With HSEsol, we obtain for triclinic Zn₇IrGe₈As₁₂P₄ (space group P1, No. 1) a calculated VBM–CBM gap of 0.00 eV.
With DD-r2SCANH with spin-orbit coupling, we obtain for cubic ThBa₆O₈ (space group Fm-3m, No. 225) a calculated VBM–CBM gap of 5.09 eV.
With HSE06+D3, we obtain for CdGa4Sb4Se (space group Imm2) a calculated VBM–CBM gap of 1.00 eV.
Calculations on TiSiO4 (space group F-43m) with an optimally tuned hybrid yield a calculated VBM–CBM gap of 7.88 eV.
With hybrid DFT (HSE06), we obtain for Na2Ca3Al2F14 (space group I213) a calculated VBM–CBM gap of 9.69 eV.
With DD-r2SCANH with spin-orbit coupling, we obtain for monoclinic Al₅Sb₃Te₃ (space group Cm, No. 8) a calculated VBM–CBM gap of 1.78 eV.
With hybrid DFT (HSE06), we obtain for rhombohedral Cd₃Ag₂Cl₈ (space group R-3m, No. 166) a calculated VBM–CBM gap of 3.73 eV.
Calculations on Ca2Sb2S5 (space group P21/c) with hybrid DFT (HSE06) yield a calculated VBM–CBM gap of 2.14 eV.
Calculations on rhombohedral Zn₄KP₃ (space group R-3m, No. 166) with DD-r2SCANH with spin-orbit coupling yield a calculated VBM–CBM gap of 1.28 eV.
With hybrid DFT (HSE06), we obtain for cubic Zn₃N₂ (space group Ia-3, No. 206) a calculated VBM–CBM gap of 0.92 eV. Experimentally, Zn3N2 (cubic anti-bixbyite, Ia-3) has an optical gap of 1.32 eV (film, optical transmittance and reflectance).
Calculations on orthorhombic GaAsSe (space group Pbam, No. 55) with hybrid DFT (HSE06) yield a calculated VBM–CBM gap of 1.86 eV.
Calculations on monoclinic Mg(ClO₃)₂·2H₂O (space group P2₁/c, No. 14) with hybrid DFT (HSE06) yield a calculated VBM–CBM gap of 7.26 eV.
With DFT (r2SCAN), we obtain for Sr2La2O5 (space group Cmcm) a calculated VBM–CBM gap of 3.52 eV.
With DFT (r2SCAN), we obtain for trigonal TaBi₁₅Ba₈O₄₈ (space group P312, No. 149) a calculated VBM–CBM gap of 1.90 eV.
With hybrid DFT (HSE06), we obtain for monoclinic Rb₂B₂Se₇ (space group C2/c, No. 15) a calculated VBM–CBM gap of 2.80 eV.
Calculations on monoclinic LuSb₂₄As₇S₄₈ (space group Cm, No. 8) with hybrid DFT (HSE06) yield a calculated VBM–CBM gap of 1.85 eV.